Simulation summary

We ran PBEsol on cubic ZrB₁₂ (space group Fm-3m, cubic) and found that its enthalpy of formation is -0.23 eV/atom.
We ran r²SCAN on monoclinic NdPd₃Si₂ (space group C2/m, monoclinic) and found that its V/N is 17.2 Å^3/atom.
We ran r²SCAN on trigonal CaZn₄S₅ (space group P3m1, trigonal) and found that its volumetric mass density is 3.57 g/cm3, its energy above the lowest-energy combination of other phases is 131 meV atom⁻¹ and its cohesive energy is 3.42 eV/atom.
We ran r²SCAN on a neutral O vacancy in GaTiTaO6 (space group P42nm) (O-rich) and found that its energy of formation is 5.02 eV.
When cubic Ca₃Co₄Ge₄ (space group I-43m, cubic) is calculated with r²SCAN, the bulk elastic modulus is 82 GPa.
We ran r²SCAN on cubic AcNi₂ (space group Fd-3m, cubic) and found that its V/N is 17.8 Å^3/atom.
When the (110) surface of orthorhombic Ni₃(AsO₄)₂ (space group Cmce, orthorhombic) is calculated with r2SCAN+U, the γ_surf is 1.22 J/m².
When the (001) surface of monoclinic MnIr₅ (space group P2/m, monoclinic) is calculated with RPBE, the E_ads(H) from RPBE is -0.23 eV.
We ran r²SCAN on triclinic V₄₀C₁₆Cl (space group P1, triclinic) (treated as non-magnetic) and found that its volumetric mass density is 6.21 g/cm3, its cohesive energy is 5.85 eV/atom and its DOS at the Fermi level is 0.558 per eV per atom.
When Fe4CoB2P (space group I4/mcm) is calculated with r²SCAN, the total magnetic moment per atom is 1.17 μ_B/atom. Measurements on Fe4CoB2P (alloy, tetragonal Cr5B3 type, I4/mcm) find a saturation moment per atom of 0.8387 μB (5 K, SQUID magnetometry).
We ran a hydrogen-like model (on r2SCAN+rVV10's band mass) on Al incorporated on the Sn sublattice (Al_Sn) in monoclinic ordered ZnSnSb₁.₅As₀.₅ (space group C2, monoclinic) (remark: a hydrogen-like estimate) and found that its depth of the deepest CTL from the closest band edge is 0.02 eV and its ionisation energy of the Al acceptor (E_A − E_VBM) is 0.02 eV.
When the (11-3) surface of monoclinic Sr₃WO₆ (space group P2₁/c, monoclinic) is calculated with r²SCAN, the γ_surf is 0.94 J/m².